DFT results

Task: estimate the DFT-r2SCAN result for LaOsIrB2 (Fdd2).
Answer: atomic volume 15 A^3/atom

Q: What does DFT-r2SCAN give for rhombohedral CoNi (R-3m)?
A: The max. atomic moment is 1.93 μ_B, the μ_0M_s is 1.39 T, the magnitude of the spin polarisation P at the Fermi energy is 71 % and the energetic preference for ferromagnetism over the lowest-lying alternative ordering is 25 meV per magnetic atom.
Measurements on Co0.5Ni0.5 (alloy, Fm-3m) find a saturation moment per atom of 1.14 μB. Measurements on CoNi (alloy, Fm-3m) find an ordered moment of 1.8 μB (for Co, neutron diffuse scattering).